DFT results

r²SCAN predicts that rutile SnO2 (P42/mnm) (-1% uniaxial strain along [001]) has a V/N of 12.1 Å³/atom. Experiment gives unstrained SnO2 (P42/mnm) a volume of 11.92 Å³/atom (diffraction).

LC-ωPBE+SOC predicts that BeGeSb2 (I-42d, No. 122) has a V/N of 24.0 Å³/atom.

PET-OMAD-S (machine-learned potential) gives perovskite KTO (started as P4mm) a V/N of 12.7 Å³/atom. Experimentally, it has a volume of 12.69 Å³/atom (298 K, diffraction).

r²SCAN gives Zr4GaSiC2 (P-6m2, No. 187) a V/N of 16.6 Å³/atom.

GAM gives BaPtInSn2 (Imm2) a V/N of 29.0 Å³/atom.

r²SCAN predicts that RbIr2As2 (I4/mmm, No. 139) has a V/N of 22.7 Å³/atom.

GGA-PBEsol gives TaNi5 (P-62m) (-4.5% uniaxial strain along [0001]) a V/N of 11.2 Å³/atom.

r²SCAN predicts that SrRuSi3 (I4mm, No. 107) has a V/N of 18.1 Å³/atom.

r²SCAN predicts that K3NaSiCN4 (Cm, No. 8) has a V/N of 18.9 Å³/atom.

r²SCAN predicts that ordered TlAuSe1.5S0.5 (Amm2, No. 38) has a V/N of 27.1 Å³/atom.

HSEsol predicts that V3Mo3Ge2 (R32, No. 155) has a V/N of 13.6 Å³/atom.

DFT-LDA predicts that SnBiO2I (I4mm, No. 107) has a V/N of 20.9 Å³/atom.

BEEF-vdW predicts that ordered AgZnAl0.5Ga0.5Se3 (P1, No. 1) has a V/N of 25.5 Å³/atom.

optB88-vdW predicts that Li3LaAs2 (P-3m1, No. 164) has a V/N of 19.4 Å³/atom.

optB88-vdW predicts that PbHfO3 (lead hafnate) (R3m, No. 160) (at 15 GPa) has a V/N of 13.4 Å³/atom. When PbHfO3 (Pbam) at ambient pressure is measured, the volume is 14.10 Å³/atom (100 K, diffraction).

PBEsol+D3(BJ) predicts that α-boron suboxide (at 6 GPa) has a V/N of 7.0 Å³/atom. Experiment gives B6O (R-3m) at ambient pressure a volume of 7.34 Å³/atom (diffraction).

SCAN predicts that YGa2AlN4 (Pm, No. 6) has a V/N of 12.6 Å³/atom.

PET-OMat-S (machine-learned potential) predicts that BePb3S4 (C2/m, No. 12) has a V/N of 27.2 Å³/atom.

r²SCAN gives InGa2N2As (Imm2) a V/N of 16.0 Å³/atom.

r²SCAN predicts that 2H delafossite cuprous aluminate (-1% biaxial strain in the (11-20) plane) has a V/N of 9.8 Å³/atom. As measured, unstrained CuAlO2 (P63/mmc) has a volume of 9.99 Å³/atom (diffraction).

r²SCAN predicts that Li2Ga2Se3Te (C2) (-2% biaxial strain in the (010) plane) has a V/N of 24.4 Å³/atom.

r²SCAN gives Ba2N2Br (C2/c, No. 15) (-0.8% uniaxial strain along [100]) a V/N of 25.0 Å³/atom.

GGA-PBEsol gives Mn2AuGe (P4/mmm, No. 123) a V/N of 13.8 Å³/atom.

GGA-PBEsol predicts that BaCa4Te5 (C2/m) (-1.5% biaxial strain in the (001) plane) has a V/N of 32.5 Å³/atom.

HSE gives Au2ZnSiO4 (I-4, No. 82) a V/N of 13.3 Å³/atom.

BEEF-vdW gives SrCaLi2HfSe5 (Cm, No. 8) a V/N of 24.1 Å³/atom.

HSE predicts that HfTi5Mo2Ga4 (C2/m) has a V/N of 16.0 Å³/atom.

GGA-PBEsol predicts that CuZnAs (P6_3mc, No. 186) (+0.8% biaxial strain in the (11-20) plane) has a V/N of 17.6 Å³/atom.

rigid-ion Morse (force field) gives ZnGeO3 (Amm2) a V/N of 14.0 Å³/atom.

MS1 predicts that ZnLaYAl (F-43m, No. 216) has a V/N of 25.3 Å³/atom.

PET-OMat-S (machine-learned potential) predicts that ordered Cd0.5Hg0.25Zn0.25S (Cm, No. 8) has a V/N of 24.7 Å³/atom.

GGA-PBEsol gives MnFe2Si (Fm-3m) (-1.5% uniaxial strain along [001]) a V/N of 10.5 Å³/atom. Measurements on unstrained MnFe2Si (Fm-3m) find a volume of 10.92 Å³/atom (diffraction).